Simulation summary

GaIn₃N₃As (space group P3m1, #156)
functional: PBEsol
isotropic shear modulus μ (Hill approximation): 27.20 GPa
modulus of elasticity (Hill average): 75.11 GPa
elastic stiffness constant C11: 151.0 GPa
elastic stiffness constant C12: 74.59 GPa
elastic stiffness constant C13: 77.21 GPa
elastic stiffness constant C33: 190.3 GPa

YAlN₂ (space group P3m1, #156), under biaxial strain of -1.5% in the (101̄0) plane, other dimensions fixed
functional: r2SCAN
computed direct gap E_g,dir: 3.039 eV

BaIn₂O₄ (space group Fd3̄m, #227), at a pressure of 4.5 GPa
functional: PBEsol
ε(0): 10.5

Ta₂NbVS₈ (space group Pmm2, #25)
functional: rVV10
ΔH_f: -1.11 eV/atom

Mg₄Nb₂Pd₃Au₃ (space group I4/mmm, #139)
functional: PBEsol
remark: doubtful: the cell and its end members may not have kept one structure
Mg₂NbPd₃–Mg₂NbAu₃ mixing energy (P4/mmm endmembers as reference): 1.279 meV per atom

Ca₃AlN (space group Pm3̄m, #221), in the unit cell of Ca₃GaN
functional: r2SCAN
remark: without LO-TO splitting
ω_max(Γ): 306 cm^-1

CdAlSbSe (space group R3m, #160)
functional: MN15-L
computed direct gap E_g,dir: 1.064 eV

LaCuSnS3 (space group P21/m)
functional: SevenNet-l3i5 (machine-learned potential)
remark: doubtful: it relaxed to a cell whose proportions differ from the given one's by over 8%
B_0: 34 GPa

MgGeN₂ (space group I4̄2d, #122)
functional: HSE06
computed band-gap energy: 4.05 eV
expt.: MgGeN2 (Pna21): band gap = 4.28 eV (film, optical transmittance)

Sn₇Se₂Te₅ (space group C2/m, #12), [100]–[010] shear strain: +3%
functional: HSEsol
computed band-gap energy: 0.00 eV

B2 YZn (space group Pm-3m), at 0.5 GPa
functional: PBEsol
unit-cell edge length a: 3.511 Å
ρ: 5.920 g/cm3
⟨d_NN⟩: 3.041 Å
minimum first-shell distance around Zn: 3.041 Å
longest Zn bond length in the first coordination shell: 3.041 Å
dilatation ΔV/V: -0.757 %
expt.: YZn (Pm-3m) at ambient pressure: a = 3.56 Å (diffraction)

TlSe-type InGaTe2 (space group I4/mcm), -2% biaxial strain in the (110) plane
functional: PBEsol
volume: 27.8 A^3/atom

BaZnO2 (space group P3121), -3.6% uniaxial strain along [0001]
functional: r2SCAN
volume: 16.6 A^3/atom
expt.: unstrained BaZnO2 (P3121): volume = 16.84 Å³/atom (diffraction)

SrGaN (space group P4/nmm, #129), uniaxial strain ∥ [100]: -1%
functional: PBEsol
lowest zone-center optical phonon frequency (negative if imaginary): 65.22 cm^-1

Ga₂Al₂N₃P (space group Cmm2, #35)
functional: PBEsol
remark: without LO-TO splitting
ω_max(Γ): 593 cm^-1

ZrPt₂ (space group I4/mmm, #139)
functional: r2SCAN+D3(BJ)+SOC
average DOS within approximately ±0.2 eV of the Fermi level: 0.586 states/eV per atom
⟨v_F⟩: 3.394 10⁵ m/s

Y₂Cu₃Zn (space group Cm, #8)
functional: PBEsol
average DOS within approximately ±0.2 eV of the Fermi level: 0.661 states/eV per atom
isotropic shear modulus μ (Hill approximation): 21.74 GPa
modulus of elasticity (Hill average): 60.36 GPa
Drude ħω_p (rms average over x, y and z): 4.018 eV
orientationally averaged ρλ figure of merit: 13.70 10⁻¹⁶ Ω m²
ν_VRH: 0.388

Rb₃YI₆ (space group R3̄, #148)
functional: HSE03
remark: without LO-TO splitting
ω_max(Γ): 154 cm^-1

RbCsI₂S₆ (space group Pm, #6)
functional: TASK
remark: doubtful
orientationally averaged effective hole mass (harmonic average): 1.656 m_e

Zr2AuAl2 (space group P4/mbm)
functional: r2SCAN
phonon-limited basal-plane resistivity at 300 K: 105.9 μΩ cm
phonon resistivity ρ_ph parallel to c at T = 300 K: 28.21 μΩ cm
electron-phonon mass enhancement parameter λ: 0.275
electron mean free path (EMFP) at 300 K: 7.279 nm

ordered Ga₀.₂Al₀.₈P (space group I4̄, #82)
functional: PBEsol
volume: 20.4 A^3/atom

NiAs-type AlP (space group P6₃/mmc, #194)
functional: r2SCAN
lowest zone-center optical phonon frequency (negative if imaginary): 180.4 cm^-1

AlGa₃P₂Sb₂ (space group C2, #5), -2% (100) biaxial strain
functional: PBEsol
volume: 23.5 A^3/atom

CuSiO₃ (space group Pmma, #51), +0.5% (001) biaxial strain
functional: r2SCAN+D3(BJ)
remark: not the ground state
volume: 11.3 A^3/atom
expt.: unstrained CuSiO3 (R-3): volume = 15.50 Å³/atom (diffraction)

half-Heusler ZrRuTe, uniaxial strain ∥ [111]: +1.6%
functional: WC
volume: 20.9 A^3/atom

InGaAsP (space group P4̄m2, #115), uniaxial strain ∥ [001]: -0.75%
functional: PBEsol
lowest zone-center optical phonon frequency (negative if imaginary): 47.99 cm^-1

TiNiSb (space group P6₃mc, #186)
functional: r2SCAN+rVV10
average DOS within approximately ±0.2 eV of the Fermi level: 0.619 states/eV per atom

Ag₂SnSeTe₂ (space group Cmc2₁, #36)
functional: r2SCAN
volume: 31.6 A^3/atom

CdHg₂ZnTe₄ (space group P4̄m2, #115)
functional: HISS+SOC
volume: 32.9 A^3/atom

Tl₂Ga₂S₃Te (space group P3m1, #156), at a pressure of 1 GPa
functional: rVV10
unit-cell edge length a: 3.965 Å
unit cell dimension c: 16.00 Å
ρ: 5.886 g/cm3
⟨d_NN⟩: 2.595 Å

ZrNb₅C₆ (space group P4/mmm, #123)
functional: PBEsol
computed band-gap energy: 0.00 eV

stannite-type CuMn₂InSe₄ (space group I4̄2m, #121), -1.5% (001) biaxial strain
functional: SevenNet-0 (machine-learned potential)
remark: without LO-TO splitting
ω_max(Γ): 199 cm^-1